Computed values

According to MACE-MPA-0 (machine-learned potential), NbNiAl₂ (Fm3̄m) has a shear modulus (VRH average) of 37.90 GPa, a Young's modulus E in the Hill approximation of 104.7 GPa, an elastic tensor component C11 of 191.8 GPa, an elastic tensor component C12 of 124.0 GPa, an elastic tensor component C44 of 40.86 GPa and a Hill-averaged Poisson ratio of 0.381.
At the GW (G0W0 from PBE) level, MgH4O2Cl2 (C2/m) (+2.25% shear strain between [001] and [010]) shows a theoretical energy band gap of 8.34 eV.
According to GW (G0W0 from PBE), B1 cesium chloride (+1% biaxial strain in the (001) plane) has a theoretical direct band gap of 7.588 eV. In the lab, unstrained CsCl (Pm-3m) shows a band gap of 8.3 eV.
At the PBEsol level, Sr₄Hf₃O₁₀ (I4/mmm) (remark: doubtful: it includes the strain energy of another functional's geometry) shows a formation energy per atom of -3.39 eV/atom.
At the LAK level, h-boron nitride (P6₃/mmc) (remark: doubtful: it includes the strain energy of another functional's geometry) shows a formation energy per atom of -1.40 eV/atom. As measured, it has a formation enthalpy of -60.2 kcal/mol (hexagonal, 298 K, fluorine combustion calorimetry).
At the SevenNet-l3i5 (machine-learned potential) level, CuBiCl₄ (Cmmm) shows a mean atomic volume of 27.6 Å3/atom.
According to SevenNet-l3i5 (machine-learned potential), Pd3HgCd3Sn (Pm) (+2% biaxial strain in the (100) plane) has a ΔE vs. the undeformed cell of 4.583 meV per atom and a mean biaxial stress (tension positive) of 1.859 GPa.
According to r2SCAN+rVV10, TiMoAlC (P3̄m1) (+3% biaxial strain in the (0001) plane) has a theoretical energy band gap of 0.00 eV.